First-principles data

With HSE06, we obtain for Sn5SSe3Te (space group R3m) (on the lattice of Pb5SSe3Te) a calculated band gap of 0.50 eV.
As measured, Lu2Si2O7 (C2/m) has an optical gap of 7.15 eV (10 K, exciton peak in synchrotron VUV luminescence excitation). With r²SCAN+D3(BJ), we obtain for monoclinic Lu2Si2O7 (space group P2_1/c) a calculated band gap of 5.49 eV.
Calculations on MoWV4 (space group F-43m) with HISS yield a calculated band gap of 0.00 eV.
In the lab, Mg2SiO4 (forsterite, olivine, Pnma) shows a band gap of 8.8 eV (approximate). Calculations on Mg2SiO4 (space group P-3m1) with GW (G0W0@r²SCAN) yield a calculated band gap of 7.86 eV.
Calculations on orthorhombic VNbSiGe (space group Pmm2) with r²SCAN-L yield a calculated band gap of 0.00 eV.
Calculations on tetragonal KSrNb2O6 (space group P4/mmm) with PBEsol yield a calculated band gap of 0.00 eV.
Calculations on SrCO3 (space group R3m) (+1% uniaxial strain along [1-100]) with HSE12s yield a calculated band gap of 6.69 eV.
Calculations on La4O (space group Pm-3m) (-0.8% biaxial strain in the (110) plane) with r²SCAN+D4 yield a calculated band gap of 0.00 eV.